Relaxed structures from a DFT study of Sc on W's site in WO3 (P21/c)

They can include metastable forms and reference structures, such as a clean host or a free molecule. Learned potentials proposed many of the starting structures, and made any amorphous part.

A periodic cell (O120ScW39, charge +1), relaxed in r2SCAN:
160
Lattice="5.0934 -10.3897 7.7434 -10.3788 -5.1948 -7.7494 5.4774 -10.3897 -7.7316" pbc="T T T"
Sc -3.84 -14.322 -13.363
O -1.021 -16.493 -11.582
O -6.411 -11.344 -11.558
O -3.677 -14.864 -11.486
O 0.057 -18.389 -9.974
W 1.576 -14.211 -9.978
O -5.243 -13.189 -9.955
O 0.048 -13.216 -9.954
O -2.532 -17.977 -9.926
O -2.561 -12.837 -9.945
W -3.745 -14.201 -9.837
O 0.513 -15.799 -9.462
O -4.81 -10.588 -9.483
O -2.206 -10.233 -9.466
W -1.035 -21.984 -9.398
O -2.188 -20.588 -9.439
W -1.028 -16.782 -9.402
W -6.342 -11.574 -9.414
W -1.037 -11.627 -9.44
O -7.497 -10.188 -9.399
O -4.829 -15.791 -9.29
O -2.181 -15.397 -9.323
O 1.51 -19.193 -7.792
O -3.777 -13.891 -7.806
O 1.546 -13.943 -7.815
O -3.753 -8.752 -7.805
O -1.096 -22.355 -7.686
O -1.016 -17.224 -7.702
O 4.14 -12.103 -7.717
O -6.334 -11.97 -7.7
O -1.074 -12.006 -7.726
O -6.283 -6.839 -7.719
O -7.79 -5.203 -6.351
O 5.034 -10.227 -6.194
O 2.579 -21.057 -6.076
W 1.461 -19.619 -6.084
O -2.67 -15.773 -6.127
O 2.618 -15.801 -6.11
W -3.816 -14.389 -6.112
W 1.589 -14.314 -6.1
O -2.671 -10.603 -6.116
W 1.44 -9.213 -6.077
W -3.628 -9.081 -6.083
O -0.12 -20.491 -6.022
O 5.244 -15.388 -6.037
O -0.056 -15.331 -6.049
O 2.511 -10.65 -6.04
O -0.13 -10.152 -6.002
O -5.3 -10.124 -5.992
O -7.669 -7.787 -5.652
O 3.2 -23.81 -5.59
O 2.998 -18.41 -5.596
O -2.261 -18.332 -5.633
W 4.137 -17.001 -5.55
W -1.012 -16.861 -5.561
O -2.317 -13.19 -5.593
O 2.957 -13.181 -5.575
O -4.898 -12.775 -5.557
O 0.363 -12.778 -5.572
W -6.281 -11.603 -5.559
O 2.971 -8 -5.591
O -2.255 -7.948 -5.644
O 0.398 -7.562 -5.555
W -1.006 -6.426 -5.561
O 0.368 -22.966 -5.542
W -1.222 -22.131 -5.527
O 0.417 -17.951 -5.528
O 5.617 -12.806 -5.524
W -1.144 -11.797 -5.539
W 4.188 -11.687 -5.525
O -4.895 -7.598 -5.504
W -6.345 -6.551 -5.545
O -3.871 -14.678 -3.995
O -3.831 -4.228 -3.951
O 4.027 -21.865 -3.894
O 1.465 -19.804 -3.936
O 1.438 -14.627 -3.945
O 6.772 -14.566 -3.933
O -3.774 -9.404 -3.934
O 1.443 -9.401 -3.915
O 4.053 -16.572 -3.846
O -1.212 -16.521 -3.848
O -6.454 -11.385 -3.823
O -1.26 -11.427 -3.819
O 4.105 -11.304 -3.809
O -1.194 -6.159 -3.838
W -3.914 -14.303 -2.3
W 1.394 -19.397 -2.229
W 6.672 -19.393 -2.207
O -0.132 -18.379 -2.232
O 5.161 -18.382 -2.209
O -2.736 -17.996 -2.174
O 2.56 -18.011 -2.174
W 1.382 -14.2 -2.244
W 6.677 -14.173 -2.225
O -0.149 -13.21 -2.206
O 5.156 -13.17 -2.209
O 2.544 -12.812 -2.224
W -3.907 -9 -2.227
W 1.374 -9.007 -2.205
O -0.148 -8.007 -2.192
O -2.737 -7.61 -2.161
W 1.374 -3.797 -2.226
O -0.14 -2.783 -2.238
O -2.739 -2.41 -2.237
O 7.851 -18.012 -2.148
O -5.382 -13.246 -2.082
O -2.773 -12.9 -2.078
O 2.535 -7.614 -2.143
O 5.568 -21.006 -1.783
O 8.174 -20.61 -1.656
W -1.209 -16.817 -1.674
W 4.072 -16.78 -1.685
O 0.286 -15.782 -1.718
O 5.591 -15.77 -1.743
O 2.892 -15.407 -1.702
W -1.241 -11.622 -1.687
O -4.98 -10.607 -1.728
O 0.267 -10.614 -1.722
O -2.402 -10.242 -1.696
O 2.867 -10.224 -1.666
W -1.224 -6.405 -1.677
O 0.302 -5.401 -1.74
O -2.378 -5.004 -1.699
O -4.98 -15.779 -1.599
O -2.431 -15.425 -1.641
W 4.042 -11.61 -1.639
O 1.371 -13.949 -0.072
O 6.616 -13.907 -0.068
O 1.283 -3.566 -0.065
O 6.57 -19.21 -0.05
O 4.065 -17.165 0.029
O -1.264 -12.007 0.048
O 1.324 -8.769 -0.045
O -1.249 -6.806 0.034
O 3.946 -12.068 0.054
O -2.358 -14.265 0.914
O 2.477 -15.766 1.643
O 7.68 -15.75 1.625
W 1.338 -14.355 1.634
O 5.018 -10.163 1.632
W 1.257 -3.965 1.648
O -0.169 -15.383 1.68
O 5.06 -15.3 1.741
W 6.686 -14.232 1.653
O 2.425 -10.583 1.678
W 1.457 -9.044 1.684
O 2.481 -5.308 1.692
O -0.24 -10.124 1.759
O 0.278 -12.732 2.127
W -1.167 -11.628 2.106
O 2.826 -7.926 2.098
O 2.834 -13.183 2.222
O 5.496 -12.728 2.187
W 3.956 -11.757 2.214
O 0.191 -7.586 2.192
O 6.583 -14.575 3.809
O 1.306 -9.384 3.809
O 3.927 -11.307 3.913
W 3.839 -11.625 6.085

A periodic cell (O120ScW39, atomic moments summing to 0.8 μB), relaxed in r2SCAN with forces of up to 0.19 eV/Å left:
160
Lattice="5.0934 -10.3897 7.7434 -10.3788 -5.1948 -7.7494 5.4774 -10.3897 -7.7316" pbc="T T T"
Sc -3.5 -14.29 -13.428
O -1.017 -16.559 -11.543
O -3.78 -14.82 -11.507
O -6.35 -11.264 -11.533
O -2.583 -18.002 -9.956
O -2.565 -12.823 -9.99
O 0.023 -18.404 -9.908
W -3.749 -14.181 -9.854
W 1.535 -14.21 -9.935
O -5.263 -13.174 -9.917
O 0.021 -13.195 -9.906
O -2.234 -10.22 -9.461
W -1.062 -21.991 -9.402
O -2.236 -20.604 -9.447
W -1.071 -16.807 -9.394
O 0.455 -15.796 -9.399
O -2.229 -15.414 -9.36
W -6.365 -11.574 -9.407
W -1.047 -11.584 -9.408
O -4.84 -10.579 -9.406
O 0.473 -10.584 -9.373
O -7.534 -10.189 -9.408
O -4.867 -15.785 -9.303
O 1.543 -19.157 -7.783
O 1.523 -13.962 -7.771
O -3.763 -13.908 -7.793
O -3.751 -8.762 -7.821
O -1.111 -22.396 -7.696
O -1.144 -17.275 -7.698
O -6.438 -12.023 -7.707
O -1.152 -12.012 -7.708
O 4.169 -11.968 -7.67
O -6.409 -6.88 -7.723
O 0.176 -25.054 -7.276
O -0.15 -15.404 -6.156
O -0.073 -20.528 -6.07
W 1.476 -19.554 -6.074
O -2.701 -15.787 -6.092
W -3.851 -14.39 -6.088
W 1.339 -14.413 -6.079
O 0.091 -10.257 -6.075
O -5.337 -10.203 -6.116
W -3.882 -9.104 -6.1
W 1.472 -9.088 -6.072
O -7.909 -5.537 -6.102
O -5.336 -4.987 -6.054
O 2.635 -20.955 -6.018
O 2.558 -15.775 -6.018
O 5.176 -15.314 -6.046
O -2.602 -10.515 -6.029
O 2.866 -10.464 -6.047
O 5.671 -12.635 -5.653
O 0.367 -17.96 -5.554
O -2.328 -13.166 -5.569
O -4.936 -12.782 -5.572
O 0.343 -12.809 -5.581
O -4.884 -7.59 -5.633
O 0.367 -7.604 -5.623
O 3.167 -23.522 -5.491
W -1.133 -22.107 -5.488
O -2.334 -18.388 -5.522
O 2.979 -18.351 -5.543
W -1.185 -17.01 -5.538
W 4.129 -16.934 -5.531
W 3.99 -11.885 -5.523
W -6.44 -11.753 -5.55
W -1.208 -11.75 -5.546
O -7.564 -8.078 -5.49
O -2.303 -7.977 -5.538
O 2.968 -7.914 -5.516
W -6.55 -6.561 -5.533
W -1.209 -6.549 -5.547
O 0.358 -23.06 -5.425
O 2.945 -13.277 -5.41
O -3.855 -14.611 -3.993
O 1.395 -19.812 -3.924
O 1.298 -14.659 -3.924
O 6.629 -14.586 -3.918
O -3.904 -9.423 -3.935
O 1.423 -9.416 -3.931
O -3.896 -4.204 -3.915
O 4.184 -21.676 -3.8
O 4.092 -16.55 -3.815
O -1.234 -16.532 -3.846
O -1.215 -11.387 -3.823
O 4.112 -11.363 -3.837
O -6.48 -11.324 -3.849
O -1.175 -6.172 -3.834
W -3.954 -14.228 -2.282
W 1.342 -19.385 -2.219
W 6.64 -19.384 -2.212
O -0.179 -18.381 -2.216
O 5.113 -18.388 -2.156
O -2.794 -18 -2.229
O 2.515 -18.004 -2.21
O 7.803 -17.994 -2.208
W 1.33 -14.21 -2.223
W 6.628 -14.193 -2.204
O -5.472 -13.212 -2.233
O -0.195 -13.201 -2.163
O 5.102 -13.188 -2.163
O 2.494 -12.825 -2.247
W -3.933 -9.012 -2.23
W 1.368 -8.993 -2.225
O -0.168 -8.006 -2.179
O -2.764 -7.619 -2.213
O 2.518 -7.593 -2.221
W 1.333 -3.813 -2.219
O -0.206 -2.834 -2.166
O -2.78 -2.412 -2.169
O -2.807 -12.842 -2.104
O -5.017 -15.845 -1.83
O 8.16 -20.59 -1.701
W -1.28 -16.807 -1.665
W 4.022 -16.793 -1.667
O 0.231 -15.791 -1.669
O 5.539 -15.784 -1.666
O -2.464 -15.412 -1.663
O 2.842 -15.412 -1.717
W -1.241 -11.597 -1.658
W 4.022 -11.605 -1.657
O -5.015 -10.608 -1.688
O 0.262 -10.584 -1.691
O -2.428 -10.224 -1.713
O 2.846 -10.216 -1.717
W -1.256 -6.416 -1.666
O 0.266 -5.414 -1.677
O -2.418 -5.019 -1.717
O -4.202 -14.109 -0.063
O 1.33 -13.977 -0.058
O 6.598 -13.933 -0.061
O 1.379 -8.726 -0.07
O 6.668 -19.133 -0.044
O 3.937 -17.203 0.041
O 3.887 -12.048 0.04
O -1.337 -6.802 0.045
O 1.329 -3.552 -0.048
O -1.282 -11.972 0.056
W 6.521 -14.375 1.641
O 5.008 -10.176 1.639
O -0.253 -10.092 1.632
W 1.293 -9.13 1.637
O 2.423 -15.772 1.724
O 7.693 -15.734 1.655
O 5.008 -15.376 1.654
W 1.227 -14.347 1.657
O 2.41 -10.563 1.687
O 2.378 -5.386 1.68
W 1.257 -3.951 1.66
O 0.295 -12.698 2.149
O 0.187 -7.528 2.145
O 2.812 -13.213 2.196
O 5.469 -12.748 2.162
W 3.916 -11.794 2.195
W -1.263 -11.699 2.221
O 2.779 -7.965 2.22
O 6.461 -14.62 3.818
O 1.186 -9.406 3.814
O 3.85 -11.379 3.901
W 3.82 -11.612 6.067

A periodic cell (O48ScW15, charge +2, net moment 1 μB), relaxed in HSE06 with forces of up to 0.24 eV/Å left:
64
Lattice="0 -10.3897 0 10.5708 0 0.0118 5.0934 -5.1948 7.7434" pbc="T T T"
O 3.77 -6.761 0.028
O 4.22 -1.56 0.047
O 9.493 -6.812 0.069
O 3.108 -9.042 1.026
O 2.509 -10.197 1.307
O 10.112 -10.198 1.495
O 7.665 -5.418 1.484
W 6.434 -8.975 1.666
O 5.009 -4.878 1.684
W 6.76 -3.908 1.677
W 11.647 -3.761 1.667
O 7.532 -10.62 1.82
O 2.332 -5.344 1.756
O 10.224 -4.926 1.838
O 5.036 -10.225 1.862
O 2.708 -2.627 1.911
O 2.79 -8.172 1.975
O 8.04 -7.976 2.006
O 5.338 -7.559 1.951
W 3.893 -6.196 2.042
O 10.642 -2.319 2.014
W 9.063 -11.497 2.149
W 4.076 -11.826 2.201
W 9.201 -6.522 2.225
O 8.107 -2.844 2.161
Sc 11.473 -9.192 2.373
O 10.727 -7.416 2.377
O 5.482 -2.475 2.363
O 6.609 -4.439 3.716
O 6.496 -9.167 3.794
O 3.861 -6.237 3.783
O 11.8 -3.958 3.777
O 3.745 -11.492 3.883
O 9.183 -11.309 3.881
O 8.904 -6.218 3.909
O 11.76 -9.835 4.138
W 6.605 -4.033 5.4
O 7.602 -12.94 5.529
W 6.386 -8.952 5.516
O 12.908 -7.72 5.483
W 11.684 -3.754 5.502
O 10.218 -13.079 5.586
O 10.266 -7.982 5.569
O 4.898 -7.932 5.571
O 5.047 -13.262 5.659
O 12.935 -12.838 5.73
O 7.616 -7.647 5.745
W 11.932 -9.185 5.78
O 10.517 -5.307 5.832
O 5.266 -10.566 5.861
O 7.807 -10.284 5.925
O 13.103 -5.084 5.88
W 14.335 -6.387 6.034
O 5.241 -5.328 6.046
W 4 -11.821 6.078
W 9.052 -11.564 6.062
W 9.254 -6.587 6.052
O 7.835 -5.096 6.144
O 10.477 -10.515 6.265
O 13.23 -10.296 6.264
O 11.596 -14.114 7.673
O 6.245 -8.894 7.663
O 11.668 -8.636 7.734
O 14.158 -6.763 7.714

A periodic cell (O48ScW15, charge +1), relaxed in HSE06 with forces of up to 0.26 eV/Å left:
64
Lattice="0 -10.3897 0 10.5708 0 0.0118 5.0934 -5.1948 7.7434" pbc="T T T"
O 3.781 -6.778 0.035
O 4.196 -1.564 0.029
O 9.42 -6.78 0.053
O 2.934 -9.054 0.998
O 2.598 -10.334 1.468
O 7.669 -5.401 1.523
O 10.144 -10.181 1.569
W 6.422 -8.987 1.652
O 5.014 -4.948 1.696
W 6.712 -3.897 1.652
W 11.629 -3.785 1.673
O 7.566 -10.602 1.818
O 5.066 -10.208 1.843
O 2.349 -5.334 1.771
O 10.223 -4.919 1.811
O 8.074 -8.001 2.021
O 5.444 -7.517 1.968
O 2.683 -2.608 1.952
O 10.636 -2.328 2.037
W 3.864 -6.272 2.075
O 8.06 -2.818 2.13
W 4.013 -11.78 2.197
W 9.086 -11.487 2.167
Sc 11.644 -9.113 2.199
O 2.983 -8.192 2.179
W 9.173 -6.549 2.215
O 10.733 -7.386 2.277
O 5.434 -2.468 2.26
O 6.578 -4.393 3.728
O 6.497 -9.185 3.807
O 3.857 -6.243 3.819
O 11.784 -3.986 3.783
O 3.787 -11.487 3.906
O 9.158 -11.339 3.91
O 8.93 -6.228 3.91
O 11.712 -9.725 4.045
W 6.592 -4.021 5.41
W 6.389 -8.957 5.525
O 12.895 -7.702 5.498
W 11.678 -3.762 5.51
O 10.199 -13.107 5.591
O 7.583 -12.922 5.553
O 10.242 -7.997 5.565
O 4.892 -7.942 5.585
O 5.03 -13.261 5.691
O 12.922 -12.838 5.698
W 11.899 -9.174 5.705
O 7.604 -7.637 5.731
O 10.536 -5.328 5.842
O 5.274 -10.567 5.887
O 13.116 -5.076 5.898
O 7.817 -10.273 5.956
W 9.245 -6.584 6.043
W 14.335 -6.391 6.043
W 14.551 -11.803 6.073
W 9.045 -11.576 6.07
O 5.251 -5.334 6.053
O 7.844 -5.09 6.119
O 10.493 -10.543 6.22
O 13.212 -10.296 6.165
O 11.604 -14.1 7.655
O 6.26 -8.88 7.67
O 11.655 -8.684 7.697
O 14.183 -6.748 7.73

A periodic cell (O48ScW15, net moment 1 μB), relaxed in HSE06 with forces of up to 0.48 eV/Å left:
64
Lattice="0 -10.3897 0 10.5708 0 0.0118 5.0934 -5.1948 7.7434" pbc="T T T"
O 4.026 -1.609 0.042
O 9.206 -1.592 0.043
O 3.827 -6.842 0.058
O 9.32 -6.738 0.095
O 10.545 -9.488 0.5
O 4.987 -5.029 1.557
W 6.427 -3.995 1.642
O 2.61 -10.624 1.686
W 6.557 -9.046 1.709
O 7.688 -5.297 1.687
W 1.251 -3.867 1.698
O 8.053 -10.427 1.788
O 5.265 -10.289 1.777
O 2.385 -5.374 1.822
O 10.308 -4.868 1.789
O 5.464 -7.592 2.032
O 10.79 -2.188 1.998
Sc 11.894 -9.141 2.099
W 9.078 -11.868 2.235
W 3.896 -11.73 2.234
O 8.051 -7.878 2.199
W 3.841 -6.533 2.201
O 2.801 -2.823 2.202
O 5.472 -2.45 2.156
O 2.887 -7.995 2.289
O 10.703 -7.448 2.326
W 9.225 -6.486 2.278
O 8.032 -2.847 2.285
O 6.54 -9.342 3.833
O 6.419 -4.269 3.782
O 9.251 -11.492 3.937
O 3.883 -11.406 3.95
O 3.98 -6.204 3.904
O 11.733 -4.082 3.855
O 11.623 -9.64 4.012
O 9.062 -6.087 3.977
O 12.903 -7.687 5.512
W 6.388 -3.843 5.468
O 4.909 -13.215 5.587
O 7.577 -12.897 5.581
O 12.923 -12.842 5.647
W 6.568 -9.096 5.555
O 10.204 -7.957 5.579
O 7.615 -7.637 5.624
W 11.851 -3.892 5.581
O 10.245 -13.206 5.731
W 11.671 -8.992 5.654
O 4.939 -8.053 5.657
O 7.908 -10.31 5.943
O 13.193 -5.131 5.919
O 5.323 -10.581 6.018
O 5.307 -5.438 5.983
O 10.572 -5.349 6.043
W 9.187 -11.741 6.106
W 14.398 -11.581 6.129
O 13.187 -10.262 6.115
W 14.48 -6.557 6.06
W 9.082 -6.361 6.107
O 7.845 -5.038 6.137
O 10.535 -10.573 6.218
O 6.148 -14.129 7.733
O 11.798 -14.075 7.725
O 6.468 -8.861 7.719
O 11.696 -8.724 7.686

A periodic cell (O48ScW15, charge -1), relaxed in HSE06 with forces of up to 0.15 eV/Å left:
64
Lattice="0 -10.3897 0 10.5708 0 0.0118 5.0934 -5.1948 7.7434" pbc="T T T"
O 3.942 -6.678 0.132
O 9.137 -1.569 0.051
O 2.289 -9.475 0.313
O 2.308 -10.666 1.148
W 6.577 -3.889 1.642
O 4.878 -10.071 1.698
W 6.457 -9.111 1.67
O 7.675 -5.316 1.673
O 10.263 -4.941 1.694
W 1.18 -3.917 1.656
O 7.53 -10.546 1.784
O 10.078 -10.181 1.776
O 2.416 -5.227 1.796
O 5.035 -4.863 1.756
O 10.677 -7.46 1.918
Sc 11.808 -9.097 1.961
W 3.886 -11.691 2.114
O 7.995 -7.954 2.103
W 9.175 -6.565 2.126
O 2.63 -2.61 2.082
O 5.342 -2.318 2.12
O 5.447 -7.494 2.172
O 7.911 -2.699 2.169
O 10.605 -2.395 2.178
W 9.19 -11.636 2.265
W 3.939 -6.458 2.301
O 2.801 -7.781 2.406
O 3.799 -11.37 3.85
O 6.414 -9.322 3.831
O 9.22 -6.293 3.848
O 11.721 -4.109 3.838
O 11.882 -9.62 3.937
O 6.479 -4.145 3.88
O 9.078 -11.423 4.002
O 4.003 -6.021 4.008
W 6.409 -8.98 5.54
O 10.286 -8.075 5.489
O 12.939 -7.625 5.528
W 11.693 -3.77 5.544
O 10.19 -13.166 5.646
O 12.903 -12.812 5.56
W 11.947 -9.143 5.612
O 4.943 -7.922 5.619
O 7.666 -7.702 5.583
W 6.65 -4.046 5.589
O 5.016 -13.248 5.763
O 7.603 -12.936 5.843
O 8.005 -5.215 5.752
W 3.97 -11.794 6.005
O 5.303 -10.579 5.969
O 7.857 -10.273 6.038
W 9.321 -6.621 5.97
O 10.658 -5.406 5.959
O 13.199 -4.998 6.035
O 10.581 -10.574 6.108
O 13.264 -10.251 6.088
W 14.379 -6.356 6.114
W 9.093 -11.572 6.159
O 5.348 -5.348 6.223
O 11.632 -13.991 7.694
O 14.295 -11.959 7.725
O 6.345 -8.805 7.68
O 11.684 -8.737 7.666
O 9.207 -6.847 7.686

A periodic cell (O48ScW15, charge -3), relaxed in HSE06 with forces of up to 0.42 eV/Å left:
64
Lattice="0 -10.3897 0 10.5708 0 0.0118 5.0934 -5.1948 7.7434" pbc="T T T"
O 3.959 -6.785 0.026
O 9.249 -6.795 0.019
O 3.999 -1.641 0.011
O 9.247 -1.641 0.015
O 2.488 -10.713 1.616
O 10.163 -10.255 1.644
O 5.032 -10.178 1.732
W 6.532 -9.201 1.672
Sc 1.243 -9.129 1.664
O 2.429 -5.389 1.724
O 7.733 -5.31 1.725
O 5.062 -4.982 1.72
O 10.322 -4.973 1.717
W 1.264 -4.002 1.67
W 6.537 -3.892 1.739
O 7.66 -10.583 1.767
O 5.507 -7.565 2.149
O 5.43 -2.365 2.125
W 3.813 -11.749 2.201
W 9.305 -11.722 2.215
O 2.885 -7.954 2.195
O 8.038 -7.978 2.166
O 10.683 -7.466 2.162
W 3.972 -6.584 2.216
W 9.171 -6.568 2.22
O 2.794 -2.872 2.227
O 8.059 -2.726 2.166
O 10.774 -2.426 2.18
O 6.491 -9.38 3.848
O 3.821 -11.352 3.919
O 9.253 -11.37 3.941
O 11.774 -9.438 3.911
O 3.914 -6.185 3.929
O 9.124 -6.199 3.937
O 11.771 -4.218 3.864
O 6.504 -4.15 3.865
O 4.879 -13.152 5.49
O 7.652 -12.765 5.49
O 10.224 -13.203 5.618
O 12.879 -12.821 5.586
W 6.457 -9.007 5.553
W 11.737 -9.006 5.585
O 4.934 -8.015 5.59
O 10.21 -8.001 5.578
O 7.607 -7.636 5.584
O 12.904 -7.627 5.573
W 11.744 -3.822 5.566
W 6.449 -14.124 5.651
O 5.34 -10.581 6.037
O 7.94 -10.23 6.016
O 5.318 -5.404 6.01
O 10.634 -5.397 6.042
O 7.959 -5.061 5.998
O 13.217 -5.043 6.033
W 9.131 -11.611 6.066
W 14.421 -11.609 6.064
O 10.619 -10.583 6.093
O 13.22 -10.242 6.06
W 9.133 -6.408 6.067
W 14.422 -6.415 6.071
O 6.42 -13.938 7.469
O 11.701 -14.031 7.699
O 6.432 -8.819 7.701
O 11.697 -8.782 7.736

A periodic cell (O48ScW15, charge -2, net moment 1 μB), relaxed in HSE06 with forces of up to 0.17 eV/Å left:
64
Lattice="0 -10.3897 0 10.5708 0 0.0118 5.0934 -5.1948 7.7434" pbc="T T T"
O 3.892 -6.795 0.019
W 6.533 -9.223 1.641
W 1.26 -4.019 1.641
O 2.466 -10.7 1.653
O 5.023 -10.191 1.685
O 10.147 -10.24 1.666
O 2.42 -5.409 1.734
O 7.717 -5.31 1.701
O 5.066 -4.973 1.687
O 10.312 -4.971 1.685
O 7.654 -10.602 1.784
Sc 11.781 -9.136 1.885
O 5.464 -2.373 2.048
W 3.81 -11.757 2.146
O 8.03 -7.979 2.123
O 5.498 -7.575 2.066
O 10.659 -7.46 2.12
W 6.508 -3.936 2.085
O 8.074 -2.746 2.128
O 10.791 -2.42 2.129
W 9.308 -11.735 2.214
W 3.963 -6.602 2.198
W 9.135 -6.556 2.182
O 2.817 -2.882 2.158
O 2.885 -7.976 2.27
O 6.465 -9.355 3.815
O 11.755 -4.196 3.831
O 3.881 -11.43 3.874
O 9.271 -11.427 3.946
O 3.993 -6.175 3.907
O 9.099 -6.199 3.907
O 6.491 -4.17 3.85
O 11.668 -9.473 4.011
O 7.62 -12.79 5.493
O 12.873 -12.811 5.546
W 6.47 -9.016 5.523
O 10.216 -8.026 5.545
W 11.752 -3.83 5.535
O 4.892 -13.183 5.557
O 10.221 -13.21 5.635
O 4.94 -8.004 5.597
O 7.607 -7.623 5.556
O 12.904 -7.572 5.585
W 6.456 -14.09 5.868
O 7.934 -10.245 5.949
O 13.207 -10.211 5.894
W 14.397 -11.598 6.002
O 5.316 -10.579 5.987
W 11.761 -8.891 5.971
W 9.121 -6.4 6.009
W 14.466 -6.395 6.046
O 5.384 -5.389 6.043
O 10.642 -5.419 5.983
O 7.969 -5.021 5.995
O 13.262 -5.019 5.965
W 9.168 -11.603 6.063
O 10.612 -10.586 6.18
O 6.467 -13.885 7.595
O 11.73 -14.081 7.661
O 14.287 -11.922 7.712
O 6.445 -8.857 7.667
O 11.747 -8.755 7.727
O 9.078 -6.813 7.706
O 14.35 -6.782 7.737

A periodic cell (O48ScW15, charge +3), relaxed in HSE06 with forces of up to 0.58 eV/Å left:
64
Lattice="0 -10.3897 0 10.5708 0 0.0118 5.0934 -5.1948 7.7434" pbc="T T T"
O 9.135 -1.626 0.013
O 3.823 -6.817 0.053
O 9.474 -6.795 0.119
O 4.098 -1.468 0.115
O 1.254 -9.072 0.164
O 0.636 -10.202 0.363
O 10.403 -10.081 1.344
O 7.747 -5.392 1.538
O 5.075 -4.988 1.552
W 6.591 -4.054 1.63
W 6.5 -9.003 1.685
W 1.17 -3.795 1.669
O 7.83 -10.561 1.814
O 5.057 -10.183 1.769
O 10.318 -4.86 1.782
O 2.466 -5.305 1.878
O 10.77 -2.223 1.938
O 5.574 -7.506 1.977
O 2.796 -2.556 2.026
O 8.168 -7.985 2.127
W 9.041 -11.837 2.222
O 3.108 -8.038 2.241
W 3.863 -6.408 2.195
W 4.194 -11.837 2.251
W 9.19 -6.512 2.284
O 8.1 -2.921 2.342
Sc 11.924 -8.72 2.381
O 5.6 -2.475 2.392
O 10.814 -7.234 2.515
O 6.517 -9.285 3.795
O 6.465 -4.408 3.76
O 11.812 -3.974 3.794
O 3.869 -11.372 3.894
O 9.312 -11.435 3.887
O 4.043 -6.162 3.91
O 8.908 -6.106 3.945
O 11.691 -9.721 4.03
W 6.497 -3.891 5.41
O 7.751 -13.028 5.476
W 6.573 -9.098 5.525
O 12.992 -7.814 5.455
W 11.87 -3.859 5.533
O 5.102 -13.151 5.632
O 10.32 -7.908 5.619
O 10.359 -13.101 5.711
O 13.078 -12.934 5.674
W 11.699 -9.078 5.688
O 5.045 -7.936 5.662
O 7.751 -7.749 5.667
O 7.848 -10.426 5.87
O 10.465 -5.26 5.914
O 13.057 -5.247 5.868
O 5.271 -10.499 5.979
W 14.398 -6.594 6.035
W 9.187 -11.72 6.113
W 9.111 -6.391 6.129
O 5.147 -5.282 6.11
O 7.735 -5.183 6.149
W 14.445 -11.609 6.171
O 13.144 -10.354 6.221
O 10.502 -10.489 6.282
O 11.775 -14.124 7.705
O 6.482 -8.91 7.694
O 11.766 -8.626 7.745

A periodic cell (O48ScW15, charge +3), relaxed in HSE06 with forces of up to 0.44 eV/Å left:
64
Lattice="0 -10.3897 0 10.5708 0 0.0118 5.0934 -5.1948 7.7434" pbc="T T T"
O 3.819 -6.826 0.047
O 9.078 -1.629 0.015
O 9.481 -6.79 0.086
O 4.097 -1.442 0.092
O 1.271 -9.269 0.247
O 0.605 -10.386 0.53
O 7.763 -5.388 1.517
O 10.346 -10.118 1.559
O 5.094 -4.981 1.567
W 6.612 -4.047 1.62
W 6.496 -8.993 1.68
W 1.175 -3.798 1.659
O 5.037 -10.157 1.763
O 10.332 -4.88 1.766
O 7.768 -10.552 1.858
O 2.477 -5.283 1.855
O 5.564 -7.489 1.979
O 2.789 -2.536 2.014
O 10.746 -2.265 1.953
O 8.154 -7.969 2.122
W 4.188 -11.82 2.24
W 9.045 -11.788 2.228
O 3.088 -8.032 2.236
W 3.858 -6.418 2.199
Sc 11.91 -8.778 2.338
W 9.21 -6.513 2.271
O 8.096 -2.886 2.297
O 5.59 -2.457 2.358
O 10.812 -7.267 2.469
O 6.526 -4.363 3.732
O 6.492 -9.244 3.815
O 11.823 -3.983 3.801
O 3.879 -11.368 3.895
O 9.301 -11.435 3.908
O 3.984 -6.19 3.907
O 8.956 -6.1 3.937
O 11.711 -9.734 4.054
W 6.488 -3.91 5.393
O 7.721 -12.999 5.531
W 6.606 -9.081 5.54
O 13 -7.821 5.466
W 11.89 -3.841 5.531
O 5.065 -13.197 5.608
O 10.345 -7.897 5.598
O 10.356 -13.095 5.709
O 13.052 -12.877 5.655
W 11.63 -9.153 5.712
O 5.142 -7.791 5.71
O 7.812 -7.752 5.656
O 7.877 -10.393 5.873
O 10.512 -5.259 5.917
O 13.162 -5.151 5.894
O 5.281 -10.467 5.956
W 14.287 -6.674 6.031
O 5.156 -5.263 5.962
W 9.141 -11.772 6.103
W 14.448 -11.585 6.148
W 9.139 -6.381 6.104
O 7.729 -5.199 6.087
O 13.165 -10.325 6.228
O 10.5 -10.507 6.293
O 11.774 -14.102 7.7
O 6.486 -8.895 7.682
O 11.764 -8.62 7.727
